Computed values

Formula, Space group, System, Functional, Remark, Result, measured
tetragonal Mg2PdAg, "P4/mmm, no. 123", "Pb dopant on an Ag site, substituted fraction x = 1/8", PBEsol, doubtful: it includes the strain energy of another functional's geometry, energy of substitution 0.5 eV, -
trigonal ordered In0.5Al0.5Sb, "P3m1, no. 156", -, HSE06@PBE, -, calculated largest energy gap near the Fermi level 1.196 eV; calculated E_gap (HOMO-LUMO) 1.196 eV, -
monoclinic ordered In0.4Ga0.6As, "C2, no. 5", -, PBEsol, without LO-TO splitting, highest optical phonon frequency at Γ 260 cm⁻¹, "In0.4Ga0.6As (alloy, F-43m): highest zone-centre phonon = 260 cm⁻¹ (far-infrared reflectivity)"
orthorhombic aluminum fluoride oxide, "Pmmn, no. 59", "isolated sheet, 1 layer thick", PBE+D3(BJ), -, avg. NN distance rNN 1.859 Å; thickness d from the bottommost to the topmost atom 4.067 Å; unit-cell edge length a 2.855 Å; b-axis lattice constant 3.671 Å, -
half-Heusler ZrCoSb, "F-43m, no. 216", "neutral Co-on-Sb antisite, 24-atom host supercell, chemical potentials taken from the elemental phases", SevenNet-0 (machine-learned potential), -, energy of formation 2.0 eV, -
hexagonal indium(II) telluride, "P6_3/mmc, no. 194", "isolated sheet, 1 layer thick", LDA, -, CBM depth below vacuum 4.2 eV, -
orthorhombic diantimony triselenide, "Pnma, no. 62", "isolated sheet, 1 layer thick", BLYP+D3, -, ionization potential 5.2 eV, "Sb2Se3 (orthorhombic, Pbnm setting, Pnma): ionisation energy = 5.13 eV ((100) face, XPS valence band edge and secondary electron cut-off)"
Sc2Ge2S5, -, "As dopant on a S site (next to 6 Ge) in a sheet, doped with 20% arsenic", LAK, -, work function Φ 7.0 eV, -
(11-20)-oriented trigonal AuYS2 surface, "P3m1, no. 156", film thickness 8.8 Å, PBE, "doubtful: the cells may differ in a second way, such as a distortion that only some of them made, so their differences needn't come from the stated change", avg. NN distance rNN 2.477 Å; closest atom–atom distance 2.361 Å, -
PtNiTe2, P-3m1, -, PBE, -, unit-cell edge length a 4.173 Å; unit-cell edge length c 5.421 Å; ρ_calc 10.34 g/cm3; avg. NN distance rNN 2.717 Å; closest atom–atom distance 2.710 Å, -
InGaAl2N4, P-42m, "Zn substituting for Ga, 1 in 4", SevenNet-0 (machine-learned potential), -, energy of substitution 1.6 eV, -
(311)-oriented antifluorite dilithium telluride surface, -, film thickness 11.8 Å, PBE, -, ionization potential 4.6 eV, -
cubic BaSrZnWO6, "F-43m, no. 216", -, r2SCAN, -, calculated energy band gap 3.4 eV, "BaSrZnWO6 (Fm-3m): band gap = 3.5 eV (powder, 295 K, diffuse reflectance)"
cubic Nb6BiSb, "Pm-3, no. 200", "Ga dopant on a Sb site, substituted fraction x = 1/4", MACE-MPA-0 (machine-learned potential), -, energy of substitution 0.3 eV, -
monoclinic Ga2B2N2SbAs, "Pm, no. 6", -, r2SCAN, -, electronic density of states near the Fermi level (within about 0.4 eV) 0.051 states/eV per atom; GaBNAs–GaBNSb mixing energy (Pmn21 endmembers as reference) 31.33 meV per atom, -
(11-20)-oriented rhombohedral ordered AlP0.5As0.5 surface, "R3m, no. 160", film thickness 5.9 Å, revTPSS, doubtful: it includes the strain energy of another functional's geometry, E_surf 0.9 J/m^2, -
trigonal Ge3SSeTe, "P3m1, no. 156", "isolated sheet, 2 ML", LDA, -, cleavage energy 1.3 J/m^2, -
Hf3ZrO8, P1, -, PBE, -, V/N 11 Å³ per atom, -
CdHgSTe, P3m1, -, LDA, -, lowest optical-branch frequency at the BZ center (negative for an imaginary mode) 23.10 cm⁻¹, -
(10-10)-oriented 2H-gallium monoarsenide surface, -, film thickness 13.8 Å, PBEsol, -, calculated minimum direct band gap 0.824 eV, "bulk GaAs (zincblende, F-43m): band gap = 1.42 eV (300 K, spectroscopic ellipsometry)"
InGaAl5As7, P1, -, PBEsol, -, calculated largest energy gap near the Fermi level 0.987 eV; calculated E_gap (HOMO-LUMO) 0.987 eV, -
monoclinic ScBr2Cl, "Pm, no. 6", -, PBEsol, -, ρ_calc 3.204 g/cm3; avg. NN distance rNN 2.595 Å; unit-cell edge length a 9.049 Å; b-axis lattice constant 3.432 Å; unit-cell edge length c 9.089 Å; lattice angle β of the conventional cell 118.1 °, -
(100)-oriented monoclinic Cr3Fe2 surface, "C2/m, no. 12", film thickness 11.4 Å, LDA, -, electronic density of states near the Fermi level (within about 0.2 eV) 1.386 states/eV per atom; spin polarisation near the Fermi level 6.32 %; highest spin magnetic moment among all atomic sites 1.229 Bohr magnetons, -
(010)-oriented MnP-type palladium monogermanide surface, "Pnma, no. 62", film thickness 5.3 Å, PBEsol, -, electronic density of states near the Fermi level (within about 0.4 eV) 0.439 states/eV per atom, -